DFT results

Within PET-OMat-S (machine-learned potential), RuNiAl2 in P4/mmm is found to have a bulk modulus B0 of 180 GPa. Within PBEsol, CdHg2Te3 in F222 is found to have a formation energy per atom of -0.1 eV/atom. Sr3Ir in P6322 was studied in HSE06, where its D(E) averaged from about 0.2 eV below to about 0.2 eV above EF equals 0.472 states/eV per atom, its G_VRH equals 12.98 GPa, its E_VRH equals 32.54 GPa, its elastic stiffness constant C11 equals 36.60 GPa, its elastic stiffness constant C12 equals 13.11 GPa and its elastic stiffness constant C13 equals 14.20 GPa. Within LDA, diyttrium triselenide in P-3m1 (+2.25% shear strain between [1-100] and [0001]) is found to have a computed direct gap Eg,dir of 1.367 eV. Mg2Y3 in P4/mmm (at 1.5 GPa) was studied in r²SCAN, where its relative volume change equals -3.298 %. Within HISS, stannic fluoride in C2/c (at 3 GPa) is found to have a computed energy gap of 6.8 eV. Within vdW-DF2, Au2SnSb in P-6m2 is found to have a D(E) averaged from about 0.2 eV below to about 0.2 eV above EF of 0.479 states/eV per atom. CaTiBr5 in C2/c was studied in PBEsol+DMFT, where its computed energy gap equals 0.7 eV. Within PBE0, ScInAl2N4 in P3m1 (-3% uniaxial strain along [0001]) is found to have a computed direct gap Eg,dir of 3.756 eV. Within r2SCAN+D3(BJ)-ATM, La4PtO8 in Cmmm (at 6 GPa) is found to have a hole eff. mass (directional harmonic avg.) of 7.876 m₀. Within HSE06+D3(BJ), sphalerite-type cadmium(II) selenide is found to have a computed energy gap of 1.6 eV. When it is measured, the band gap is 1.7 eV (zincblende, 300 K). Ta3CoNi2Si3 in P3m1 was studied in r²SCAN, where its atomic volume equals 15 Å³/atom. CaIrIn2 in Cmcm (on the lattice of SrIrIn2) was studied in rSCAN, where its computed energy gap equals 0.0 eV. Within r2SCAN+rVV10, CaFeNiSi2 in F222 is found to have a D(E) averaged from about 0.4 eV below to about 0.4 eV above EF of 0.497 states/eV per atom and a total-energy difference E − E(ordered I-4m2) of -0.885 meV atom⁻¹. Ag2HgSiS4 in Pmn21 (-1.5% biaxial strain in the (001) plane) was studied in evGW0@r2SCAN, where its E_onset (α = 10 μm⁻¹) equals 3.041 eV, its R(589 nm) equals 21.53 %, its index of refraction n for 589 nm light equals 2.730, its Im(ñ) at 589 nm equals 0.047, its index of refraction n for 193 nm light equals 2.455 and its Im(ñ) at 193 nm equals 1.460. La3Cd4 in Immm (on the lattice of La3Ga4) was studied in r²SCAN, where its average nearest-neighbor distance equals 2.842 Å and its avg. 1NN shell distance (Cd site) equals 2.619 Å. Within MACE-MPA-0 (machine-learned potential), ScCoBC in Pm (Pm order with 100% unlike pairs) (remark: without LO-TO splitting) is found to have a highest optical phonon frequency at Γ of 1089 1/cm. Within PBE0@PBE, HfSi2O6 in C222 (on the lattice of GeSi2O6) is found to have a computed energy gap of 7.1 eV. Within LDA, CdAlSbTe in R3m is found to have a G_VRH of 22.53 GPa, an E_VRH of 59.26 GPa, an elastic stiffness constant C11 of 85.69 GPa, an elastic stiffness constant C12 of 37.08 GPa and an elastic stiffness constant C13 of 34.27 GPa. Cr2Ru3Rh3Cd4 in Pmmm was studied in PBEsol, where its DOS spin polarization near EF equals -3.40 % and its highest spin magnetic moment among all atomic sites equals 0.740 Bohr magnetons. AuLi8 in I4/mmm (on the lattice of AuAg8) was studied in r²SCAN, where its D(E) averaged from about 0.2 eV below to about 0.2 eV above EF equals 0.373 states/eV per atom. Within r2SCAN+D3(BJ), C4H6Cl10Si4 in P-1 is found to have a hole eff. mass (directional harmonic avg.) of 2.045 m₀. ScAgO2 in P63/mmc was studied in r²SCAN, where its hole eff. mass (directional harmonic avg.) equals 1.606 m₀, its G_VRH equals 39.02 GPa, its E_VRH equals 106.8 GPa, its elastic stiffness constant C11 equals 215.3 GPa and its elastic stiffness constant C12 equals 68.78 GPa. Within PBEsol, CrIr3 in P63/mmc (+1.5% uniaxial strain along [0001]) is found to have a net spin moment of 0.1 Bohr magnetons per atom. CdHg4Se5 in I-4 (-3% biaxial strain in the (001) plane) was studied in r²SCAN, where its a-axis lattice constant equals 9.481 Å, its c-axis lattice parameter equals 6.455 Å, its ρ_calc equals 7.495 g cm⁻³, its average nearest-neighbor distance equals 2.657 Å, its minimum first-shell coordination distance d_min of Se equals 2.648 Å and its longest center-to-vertex distance in the Se coordination polyhedron equals 2.672 Å. Mg3NbAu4 in P4/mmm was studied in MACE-MPA-0 (machine-learned potential), where its frequency of the lowest Γ-point optical mode (negative values denote imaginary frequencies) equals 45.99 1/cm. Within PET-OMat-S (machine-learned potential), Fe2Sn in P-3m1 is found to have an atomic volume of 15 Å³/atom. As measured, Fe2Sn (P63/mmc) has a volume of 13.45 Å³/atom (diffraction). Within r²SCAN, Mg2SiGeO6 in P1 (remark: doubtful) is found to have a hole eff. mass (directional harmonic avg.) of 1.681 m₀. Hf2ZrVN4 in Pmmm was studied in PBEsol+DMFT, where its long-time d-shell moment in the paramagnet (maximum over sites) equals 2.183 Bohr magnetons and its largest instantaneous d-shell moment m_inst equals 2.552 Bohr magnetons. Within PET-OMat-S (machine-learned potential), TiCu2Pt in P4/mmm is found to have an atomic volume of 14 Å³/atom. LuMn4Cu3O12 in Im-3 (on the lattice of LuV4Cu3O12) was studied in r²SCAN, where its D(E) averaged from about 0.4 eV below to about 0.4 eV above EF equals 0.190 states/eV per atom, its DOS spin polarization near EF equals 19.40 % and its highest spin magnetic moment among all atomic sites equals 2.985 Bohr magnetons. Within r²SCAN, HfZr7B4N4 in Cm is found to have an avg. 1NN shell distance (Zr site) of 2.336 Å.